Formula	Space group	System	lab value	Functional	Formation energy [eV per atom]
Ga2Ge	Pmna	no spin	-	r2SCAN	0.1
LaCmAu₂	P2₁/m	-	-	r2SCAN	-0.9
Sr3Ca2O5	P63/mmc	-	-	r2SCAN	-3.0
VO(OH)	Pna21	-	-	r2SCAN	-2.0
PtSi₂As₄	P2/m	-	-	r2SCAN+rVV10	-0.3
cubic perovskite SrSiO₃	-	-	SrSiO3 (C2/c): formation enthalpy -1633 kJ/mol (298 K, Kubaschewski's thermochemical tables)	r2SCAN	-3.0
Sn₂O₄Se	P2/m	-	-	r2SCAN+rVV10	-1.6
LaTiAg₆	P3m1	-	-	r2SCAN	-0.1
tetragonal scheelite BiVO₄	I4₁/a	-	-	r2SCAN+U+rVV10	-2.0
Cr₄CoAlB₄	Pmm2	-	-	r2SCAN	-0.4
Cs₂K₇Ti₄HF₂₆	Cm	-	-	r2SCAN	-3.4
CsCoO₂	I-42d	-	-	r2SCAN+U	-1.4
Na₂SnOsO₆	P2₁/c	-	-	r2SCANh	-1.5
CaMgRh₂O₅	P2₁/m	-	-	r2SCAN	-1.9
Cu₃AlP₂	P3m1	-	-	r2SCAN+rVV10	-0.3
ZrO(CO3)	P21/c	-	-	r2SCAN+rVV10	-2.5
Cu₂MoO₆	C2/m	-	-	r2SCAN+rVV10	-1.3
Ca₂TiSe₄	P1	-	-	r2SCAN	-1.8
Ba₂SrCa₂(BO₃)₃Cl	C2	no spin	-	r2SCAN	-3.1
BiSbCl₈	Pnma	-	-	r2SCAN	-0.9
CoGeMoSe6	P3m1	-	-	r2SCAN+rVV10	-0.4
Bi2IrVTe6	R3	-	-	r2SCAN+rVV10	-0.2
Mn4Fe2Ga3	P-3m1	-	-	r2SCAN	-0.1
Mg3FeInN4	P21/c	-	-	r2SCAN	-0.6